Q: What does r2SCAN give for alpha′-Ag3In (+5.4% shear deformation between [110] and [001]) (remark: doubtful)?
A: The E_strained − E_unstrained is 3.349 meV atom⁻¹.

Task: estimate the r2SCAN result for GaZn5 (P-6m2).
Answer: mass density 7.335 g/cc, mean distance to the closest neighbouring atom 2.669 Å, cell parameter a 2.669 Å, unit cell dimension c 14.55 Å and average of the 12 shortest interatomic distances from the Zn site 2.753 Å

Task: estimate the r2SCAN result for Th3P4-type zirconium(IV) nitride.
Answer: calculated Eg 1.01 eV
In experiments on it, the band gap is 1.6 eV (cubic Th3P4 type, direct; spectroscopy combined with theory, soft X-ray spectroscopy).

Q: What does PBEsol give for LiZrPdIn (F-43m) (remark: doubtful)?
A: The static dielectric constant is 28.4.

Task: estimate the PET-MAD-S 1.6 (machine-learned potential) result for FrRb2Ag3Bi2 (R-3m).
Answer: enthalpy of formation -0.33 eV atom⁻¹

Q: What does PBEsol give for Mn2CoAl (F-43m) (+1% [001] uniaxial strain, lateral dimensions fixed) (remark: doubtful)?
A: The maximum atom-resolved spin moment is 2.440 Bohr magnetons, the E_strained − E_unstrained is 0.968 meV atom⁻¹ and the uniaxial stress (tension positive) is 2.722 GPa.

Q: What does PET-MAD-S 1.6 (machine-learned potential) give for Y2NbVO8 (I-4)?
A: The Debye temperature ΘD from the average sound velocity is 436.7 K.

Q: What does r2SCAN give for MgPt6Si (P4/mmm)?
A: The enthalpy of formation is -0.50 eV atom⁻¹.

Q: What does PET-OMat-S (machine-learned potential) give for Ti2IrSi2 (Immm)?
A: The wavenumber of the lowest-lying optical phonon at the Brillouin zone centre (negative if imaginary) is 127.7 cm-1.

Q: What does rVV10+SOC give for copper selenite (CuSeO3) (P-1) (remark: not the ground state)?
A: The magnetization M is 0.20 μB/atom.
As measured, CuSeO3 (Pnma) has a saturation moment per atom of 0.16 μB (powder, SQUID magnetometry in 1 T).

Q: What does PET-OMAD-S (machine-learned potential) give for ordered Mg0.5Zn0.5Pt3 (Fm-3m) (remark: without LO-TO splitting)?
A: The top zone-centre optical mode is 287 cm-1.

Q: What does HSE06 give for Hf6PtAl2 (P-62m) (-3% (11-20) biaxial strain, out-of-plane dimension fixed)?
A: The average DOS within approximately ±0.2 eV of the Fermi level is 0.543 states/eV per atom, the E_strained − E_unstrained is 36.10 meV atom⁻¹ and the mean biaxial stress (tension positive) is -10.23 GPa.

Q: What does GW (G0W0@HSE06) give for Ba4PbO5 (I4) (+2% biaxial strain in the (001) plane)?
A: The calculated Eg is 3.86 eV.

Q: What does PBEsol give for CaRuNiSi2 (I-4m2) (keeping the CaRuPtSi2 lattice)?
A: The ρ(300 K) is 16.8 μΩ·cm.

Task: estimate the PBEsol result for SrRu2GeP (I4mm) (remark: without LO-TO splitting).
Answer: top zone-centre optical mode 373 cm-1

Q: What does PBEsol give for rutile-type tungsten dioxide?
A: The average DOS within approximately ±0.4 eV of the Fermi level is 0.312 states/eV per atom, the isotropic shear modulus μ (Hill approximation) is 156.6 GPa, the VRH Young's modulus is 402.8 GPa, the C11 is 455.8 GPa, the C12 is 347.4 GPa and the C13 is 171.1 GPa.

Q: What does r²SCAN+rVV10 give for Ba5Au2O8 (I4/mmm)?
A: The directionally averaged hole effective mass (harmonic mean) is 1.849 m₀.

Q: What does PBEsol give for MgPd3Au2 (P-3m1) (remark: without LO-TO splitting)?
A: The top zone-centre optical mode is 244 cm-1.

Q: What does PBEsol+D3 give for Ga2AlP2Bi (I-4m2) (on the lattice of Ga2AlP2Sb)?
A: The calculated Eg is 0.00 eV.

Task: estimate the PBEsol result for La4Se3O4 (Amm2) (biaxial ε∥ = -0.8%, (010) plane) (remark: doubtful).
Answer: direction-averaged n(0) 3.313

Q: What does optB88-vdW give for L12 TiNi3 (Pm-3m)?
A: The wavenumber of the lowest-lying optical phonon at the Brillouin zone centre (negative if imaginary) is 189.2 cm-1.

Task: estimate the PBEsol result for AlB2-type titanium diboride (P6/mmm).
Answer: average DOS within approximately ±0.4 eV of the Fermi level 0.138 states/eV per atom, direction-averaged Drude plasma frequency 3.587 eV, ab-plane unscreened plasma frequency 3.693 eV, ρ × λ (directional average) 22.95 10⁻¹⁶ Ω m², in-plane ρλ product 21.08 10⁻¹⁶ Ω m² and (ρλ)_c 27.88 10⁻¹⁶ Ω m²

Q: What does PBEsol give for BaSrBiInS5 (Cmc2_1)?
A: The B0 is 46 GPa.

Q: What does PBEsol+SOC give for ZrVAs2 (P6_3mc) (keeping the ZrTiAs2 lattice)?
A: The average DOS within approximately ±0.2 eV of the Fermi level is 0.951 states/eV per atom, the maximum atom-resolved spin moment is 1.469 Bohr magnetons and the maximum on-site orbital magnetic moment (absolute value) is 0.059 Bohr magnetons.